We ran DFT (PBEsol) on a neutral indium vacancy (V_In) in orthorhombic InGa3P3Sb [Pmm2, no. 25] (32-atom cell) and found that its electronic DOS in a window of about ±0.4 eV centered on the Fermi energy is 0.197 states/eV per atom. When a molybdenum atom occupying a tantalum lattice site (Mo_Ta) in tetragonal Ta2Si [I4/mcm, no. 140] (1 in 16) is calculated with MS-PBEl, the electronic DOS in a window of about ±0.4 eV centered on the Fermi energy is 0.599 states/eV per atom. We ran r²SCAN-L on neutral hydrogen in an interstitial position (H_i) in rhombohedral Nb3C2 [R-3c, no. 167] (40-atom cell) and found that its electronic DOS in a window of about ±0.4 eV centered on the Fermi energy is 0.432 states/eV per atom. When a neutral magnesium vacancy (V_Mg) in cubic MgScAu2 [Fm-3m, no. 225] (64-atom cell) is calculated with r²SCAN+SOC, the electronic DOS in a window of about ±0.4 eV centered on the Fermi energy is 0.486 states/eV per atom. When a cadmium atom occupying a copper lattice site (Cd_Cu) in tetragonal MgCu2SnTe4 [P-42m, no. 111] (6.25% Cd) is calculated with DFT-LDA, the electronic DOS in a window of about ±0.4 eV centered on the Fermi energy is 0.201 states/eV per atom. When hexagonal CaYPd4Al2 [P-6m2, no. 187] is calculated with TPSS, the electronic DOS in a window of about ±0.4 eV centered on the Fermi energy is 0.508 states/eV per atom. When monoclinic Ga6N5Sb [Pm, no. 6] is calculated with DFT (r2SCAN), the electronic DOS in a window of about ±0.4 eV centered on the Fermi energy is 0.102 states/eV per atom. We ran DFT (r2SCAN) on an indium atom occupying a zinc lattice site (In_Zn) in cubic ZrTiZn4 [F-43m, no. 216] (1 in 16) and found that its electronic DOS in a window of about ±0.4 eV centered on the Fermi energy is 0.412 states/eV per atom, its near-EF spin polarization is -4.02 %, its total spin moment per cell is 10.01 μB and its highest spin magnetic moment among all atomic sites is 1.485 μB. When a sheet of Ta2CS2 is calculated with r²SCAN+D3(BJ)-ATM, the electronic DOS in a window of about ±0.4 eV centered on the Fermi energy is 0.253 states/eV per atom. We ran BEEF-vdW on a neutral antimony vacancy (V_Sb) in tetragonal MnNi5Sb [P4/mmm, no. 123] (28-atom cell) and found that its electronic DOS in a window of about ±0.4 eV centered on the Fermi energy is 1.171 states/eV per atom, its near-EF spin polarization is 4.08 %, its total spin moment per cell is 19 μB and its highest spin magnetic moment among all atomic sites is 3.288 μB. When a neutral copper vacancy (V_Cu) (next to 4 Cu and 8 Rh) in tetragonal Rh4Cu5 [I4/mmm, no. 139] (27-atom cell) is calculated with hybrid DFT (HSE06), the electronic DOS in a window of about ±0.4 eV centered on the Fermi energy is 0.684 states/eV per atom. We ran DFT (r2SCAN) on Zn substituting for Fe (next to 4 Fe and 4 Si) in Fe3Si [Fm-3m] (1 in 24) and found that its electronic DOS in a window of about ±0.4 eV centered on the Fermi energy is 0.634 states/eV per atom, its near-EF spin polarization is -37.90 %, its total spin moment per cell is 51.46 μB and its highest spin magnetic moment among all atomic sites is 2.702 μB. We ran rev-vdW-DF2 on La2Zn2SiGe [C2/m] and found that its electronic DOS in a window of about ±0.4 eV centered on the Fermi energy is 0.607 states/eV per atom. When a platinum atom occupying an iridium lattice site (Pt_Ir) (site 1 of 3) in orthorhombic Sr2MgIr4Sb3 [C222, no. 21] (1 in 12) is calculated with optB88-vdW, the electronic DOS in a window of about ±0.4 eV centered on the Fermi energy is 0.553 states/eV per atom. We ran v2-sregTM on a neutral lanthanum interstitial (La_i) in orthorhombic La4PdAg3 [Pmm2, no. 25] (32-atom cell) and found that its electronic DOS in a window of about ±0.4 eV centered on the Fermi energy is 1.007 states/eV per atom. We ran DFT-LDA on TiMoSn [I4/mmm] and found that its electronic DOS in a window of about ±0.4 eV centered on the Fermi energy is 0.806 states/eV per atom. When a neutral antimony interstitial (Sb_i) in tetragonal CaScSb [P4/nmm, no. 129] (24-atom cell) is calculated with DFT (r2SCAN), the electronic DOS in a window of about ±0.4 eV centered on the Fermi energy is 0.793 states/eV per atom. When a neutral platinum vacancy (V_Pt) (next to 4 Nb and 8 Pt) in tetragonal NbPt6Sn [P4/mmm, no. 123] (32-atom cell) is calculated with r²SCAN+D3(BJ)-ATM, the electronic DOS in a window of about ±0.4 eV centered on the Fermi energy is 0.518 states/eV per atom. We ran BEEF-vdW on a neutral Mo-on-Nb antisite in MoNbAs3 [C2/m] (30-atom cell) and found that its electronic DOS in a window of about ±0.4 eV centered on the Fermi energy is 0.488 states/eV per atom. We ran PBEsol+SOC on Ir substituting for Co in Sc4CoAl3 [P4/mmm] (1 in 4) and found that its electronic DOS in a window of about ±0.4 eV centered on the Fermi energy is 0.510 states/eV per atom, its total spin moment per cell is 2.353 μB, its highest spin magnetic moment among all atomic sites is 1.023 μB and its maximum absolute m_orb over all atomic sites is 0.048 μB. When monoclinic BaMg5Ni2 [C2/m, no. 12] is calculated with SCAN+rVV10, the electronic DOS in a window of about ±0.4 eV centered on the Fermi energy is 0.582 states/eV per atom. We ran DFT (r2SCAN) on a neutral manganese vacancy (V_Mn) (11-fold site) in hexagonal Mn7P4 [P-6m2, no. 187] (33-atom cell) and found that its electronic DOS in a window of about ±0.4 eV centered on the Fermi energy is 0.526 states/eV per atom, its near-EF spin polarization is -17.28 %, its total spin moment per cell is 53.72 μB and its highest spin magnetic moment among all atomic sites is 3.951 μB. We ran hybrid DFT (HSE06) on tetragonal SrMg8Zn4 [I4/mmm, no. 139] and found that its electronic DOS in a window of about ±0.4 eV centered on the Fermi energy is 0.342 states/eV per atom. We ran hybrid DFT (HSE06) on a gallium atom occupying a scandium lattice site (Ga_Sc) (next to 3 Se and 3 Te) in triclinic Sc3Te2Se2 [P-1, no. 2] (1 in 12) and found that its electronic DOS in a window of about ±0.4 eV centered on the Fermi energy is 0.212 states/eV per atom. We ran BEEF-vdW on a neutral Sr vacancy (12-fold site) in Sr2Pd5P2 [P4/mmm] (36-atom cell) and found that its electronic DOS in a window of about ±0.4 eV centered on the Fermi energy is 0.461 states/eV per atom. When a gallium atom occupying an aluminum lattice site (Ga_Al) in tetragonal FeAlGe [P4_2/mmc, no. 131] (25% Ga) is calculated with WC, the electronic DOS in a window of about ±0.4 eV centered on the Fermi energy is 0.663 states/eV per atom. When Ge substituting for Si (site 2 of 3) in La2Pt3NiSi4 [C222] (1 in 12) is calculated with DFT (r2SCAN), the electronic DOS in a window of about ±0.4 eV centered on the Fermi energy is 0.507 states/eV per atom. When spinel GeCu2O4 [I4_1/amd, no. 141] is calculated with DFT (PBEsol) (remark: not the ground state; doubtful: it relaxed to a cell whose proportions differ from the given one's by over 8%), the electronic DOS in a window of about ±0.4 eV centered on the Fermi energy is 0.318 states/eV per atom, the near-EF spin polarization is -1.31 % and the highest spin magnetic moment among all atomic sites is 0.493 μB. In experiments on it, the ordered moment is 0.89 μB (for Cu, 2 K, neutron powder diffraction). We ran MGGAC on La2Ni4GeSi3 [P-4m2] and found that its electronic DOS in a window of about ±0.4 eV centered on the Fermi energy is 0.598 states/eV per atom. We ran DFT (r2SCAN) on a selenium atom occupying an oxygen lattice site (Se_O) in cubic Sc6Al2O [Fm-3m, no. 225] (1 in 4) and found that its electronic DOS in a window of about ±0.4 eV centered on the Fermi energy is 0.970 states/eV per atom. We ran DFT (PBEsol) on orthorhombic Gd3Ni3Al2Ga [Amm2, no. 38] and found that its electronic DOS in a window of about ±0.4 eV centered on the Fermi energy is 0.726 states/eV per atom, its near-EF spin polarization is -1.06 %, its highest spin magnetic moment among all atomic sites is 6.815 μB and its energy of mixing ΔE_mix (reference states: GdNiAl and GdNiGa, both in space group P-62m) is -2.594 meV atom⁻¹. We ran N12 on Hf2Si [I4/mcm] and found that its electronic DOS in a window of about ±0.4 eV centered on the Fermi energy is 0.491 states/eV per atom.